DFT results

Q: What does PBEsol give for CaGeHgSb2 (No. 187)?
A: The average volume per atom is 29.8 Å^3/atom.

Task: estimate the PBEsol result for TiVO4 (Pmn21) (+4.5% shear strain between [001] and [100]).
Answer: mean NN distance 1.797 Å, d_min(O–first shell) 1.708 Å and first-shell O bond distance (max.) 1.949 Å

Task: estimate the LAK result for Ge2ZrSnO6 (R3m) (+1% biaxial strain in the (10-10) plane).
Answer: strain-induced change in total energy 1.326 meV per atom and mean in-plane stress σ∥ (positive = tensile) 1.776 GPa

Task: estimate the PBEsol result for NbSi4Ta (No. 3).
Answer: a-axis length 4.771 Å, length of lattice vector b 8.260 Å, length of lattice vector c 6.568 Å, calculated density 7.433 g/cm^3, mean NN distance 2.569 Å and conventional-cell β 90.00 deg

Q: What does SevenNet-l3i5+D3(BJ) (machine-learned potential) give for AlIn2P3 (No. 156)?
A: The G_Hill is 33.66 GPa, the modulus of elasticity (Hill average) is 85.62 GPa, the stiffness matrix element C11 is 109.4 GPa, the stiffness matrix element C12 is 37.04 GPa, the stiffness matrix element C13 is 35.44 GPa and the stiffness matrix element C33 is 129.3 GPa.

Task: estimate the PBE result for Mn2O7Ta2 (No. 227) (spins alternating (001) planes).
Answer: magnetic moment per atom 0.00 μ_B/atom

Q: What does PBEsol give for AgAu3O2 (R-3m) (-0.75% biaxial strain in the (0001) plane)?
A: The average volume per atom is 17.2 Å^3/atom.

Q: What does PBEsol give for C (Fd-3m)?
A: The bulk modulus is 449 GPa.
Experimentally, C (Fd-3m) has a bulk modulus of 443 GPa (diamond).

Q: What does r2SCAN give for a sheet of GeBiSbTe4?
A: The a-axis length is 4.308 Å, the mean NN distance is 3.013 Å and the out-of-plane distance between the outermost atoms is 10.93 Å.

Q: What does PET-OMat-S (machine-learned potential) give for Hg2SeTe (P3m1)?
A: The stiffness matrix element C44 is 11.55 GPa, the ν (Hill average) is 0.336, the longitudinal wave velocity of the polycrystalline aggregate is 2.669 km/s, the polycrystalline transverse sound velocity is 1.327 km/s and the Debye temperature derived from elastic moduli is 137.0 K.

Task: estimate the r2SCAN result for PbZrO3 (Amm2) (-0.8% biaxial strain in the (001) plane).
Answer: calculated band-gap energy 3.12 eV

Q: What does r2SCAN give for MoW7 (No. 115) (+1.5% uniaxial strain along [110])?
A: The average volume per atom is 16.2 Å^3/atom.

Q: What does rev-vdW-DF2 give for SbBAs2 (P-3m1)?
A: The average volume per atom is 19.6 Å^3/atom.

Task: estimate the EAM (force field) result for Au7Cu (No. 12) (+2% biaxial strain in the (100) plane).
Answer: average volume per atom 16.2 Å^3/atom

Task: estimate the r2SCAN result for Hf2MgO5 (No. 63) (remark: doubtful).
Answer: average electron effective mass 0.51 m_0

Q: What does PBE give for HfLa4O14Ti3 (No. 166)?
A: The hole conductivity effective mass (directional harmonic mean) is 0.681 m_0.

Task: estimate the rev-vdW-DF2 result for BiGeSbSe4 (No. 8).
Answer: mean distance between the Se site and its first-shell neighbors 2.937 Å

Task: estimate the LDA result for SiSn7 (No. 156) (+1.5% biaxial strain in the (0001) plane).
Answer: strain-induced change in total energy 4.816 meV per atom and mean in-plane stress σ∥ (positive = tensile) 1.564 GPa

Task: estimate the GFN1-xTB (tight binding) result for Al2BInP4 (No. 156) (-0.75% uniaxial strain along [0001]).
Answer: average volume per atom 20.2 Å^3/atom

Task: estimate the PBE result for ErLa2Mn6Si6 (No. 139).
Answer: formation energy per atom -0.56 eV atom⁻¹

Task: estimate the PET-OMAD-S (machine-learned potential) result for AlGa3O6 (No. 146) (+1.5% biaxial strain in the (0001) plane).
Answer: average volume per atom 9.6 Å^3/atom

Q: What does PBE give for AlAsGaP3 (No. 44)?
A: The calculated density is 3.281 g/cm^3, the mean NN distance is 2.413 Å, the a-axis length is 3.960 Å, the length of lattice vector b is 3.982 Å, the length of lattice vector c is 16.98 Å and the average distance from the As site to its 4 nearest neighbors is 2.527 Å.

Q: What does MACE-MPA-0 (machine-learned potential) give for HgLu2S4 (No. 227)?
A: The average volume per atom is 25.0 Å^3/atom.

Task: estimate the PET-OMAD-S (machine-learned potential) result for Cd2Hg2S3Se (No. 156) (remark: without LO-TO splitting).
Answer: top zone-centre optical mode 280 cm-1